First-principles data

Mn₂S₆Ti (space group #12), at p = 4 GPa; DFT (LDA); density of states within about 0.2 eV of the Fermi level 0.431 states/eV per atom; spin polarisation near the Fermi level -28.15 %; largest spin moment on one atom 2.466 μB
La₂N₂Se₂Zr (space group #139); DFT (PBEsol) (remark: without LO-TO splitting); top optical phonon 540 cm-1
pentaerythritol (C₅H₁₂O₄), at p = 8 GPa; HSE06+D3; mean electron mass 0.77 m_e
CdFe₆Si (space group #166), ISPIN = 1; DFT (PBEsol); density of states within about 0.2 eV of the Fermi level 1.940 states/eV per atom; energy relative to the ferromagnetic start 249.4 meV per Fe atom
NiRh₂Se₆ (space group #12); hybrid DFT (HSE06) (remark: doubtful: it includes the strain energy of another functional's geometry); energy of formation -0.46 eV/atom
CrCsP₂S₇ (space group #5); DFT (PBEsol); volume 25.1 Å³/atom; vs experimental value: volume = 24.93 Å³/atom (290 K, diffraction)
C₉H₉ClO₃ (space group #4), at p = 0.5 GPa; HSE06+D3(BJ); calculated band gap 4.26 eV
Zr4CoNi3Ge4 (space group I-42m); PET-OMat-S (machine-learned potential); energy of formation -0.72 eV/atom
N₆VW₅ (space group #156); hybrid DFT (HSE06); energy of formation -0.10 eV/atom
FeNi₄Y (space group #216); DFT (PBEsol); energy of formation -0.16 eV/atom
CB4Cl6O (space group R3m), at 1 GPa; PET-OMat-S+D3(BJ) (machine-learned potential); volume 19.9 Å³/atom; vs experimental value: CB4Cl6O (R3m) at ambient pressure: volume = 22.69 Å³/atom (292 K, diffraction)
Co₄Ge₆Hf (space group #121), under uniaxial strain of +0.5% in the [110] direction; DFT (r2SCAN); density of states within about 0.4 eV of the Fermi level 0.482 states/eV per atom; energy relative to the unstrained cell 0.079 meV/atom; uniaxial stress, positive in tension 0.453 GPa